Simulation summary

When C12H16O3S [P21, #4] is calculated with r²SCAN+rVV10, the effective electron mass in the b direction is 1.8 m₀.
We ran r2SCAN on Na3(CO3)2 [Pnnm, #58] and found that its μ_0M_s is 0.087 T and its spin polarization of the density of states at the Fermi level is -100 %.
We ran r2SCAN on MgInSn2 [Cmcm, #63] and found that its Mg–In nearest-neighbor distance is 3.02 Å and its Mg–Sn nearest-neighbor distance is 3.05 Å.
When BaInCrF6 [P3m1, #156] is calculated with r²SCAN+U, the electric field gradient (EFG) Vzz at barium nuclei is -1.84 ×10²¹ V/m², the electric field gradient asymmetry η at the barium nucleus is 0.00, the magnitude of CQ(Ba) is 10.5 MHz, the highest-frequency Ba NQR line is 5.24 MHz, the electric field gradient (EFG) Vzz at indium nuclei is -0.88 ×10²¹ V/m² and the electric field gradient asymmetry η at the indium nucleus is 0.00.
When manganese [R3c, #161] is calculated with r2SCAN, the cell volume per atom is 14.3 Å³/atom. When Mn (I-43m) is measured, the volume is 12.20 Å³/atom (diffraction).
When CuH3IO6·H2O [P212121, #19] is calculated with r²SCAN+rVV10, the maximum sphere-projected spin moment is 0.67 μ_B, the average spin splitting in the highest 1 eV of occupied states is 0.004 eV, the mean spin splitting ⟨ΔEs⟩ of the empty bands (lowest 1 eV) is 0.002 eV and the relative energy of the lowest-lying non-altermagnetic spin structure (lowest altermagnet taken as zero) is 0.1 meV per magnetic atom.
When K2NaCrBr6 [P21/c] is calculated with r²SCAN+U+rVV10, the μ_0M_s is 0.12 T.
When Li6AuSn [R-3m, #166] is calculated with r2SCAN, the PDOS(EF) of gold 5d orbitals per eV per atom of Au is 0.032, the PDOS(EF) of tin 5s orbitals per eV per atom of Sn is 0.028 and the PDOS(EF) of tin 5p orbitals per eV per atom of Sn is 0.66.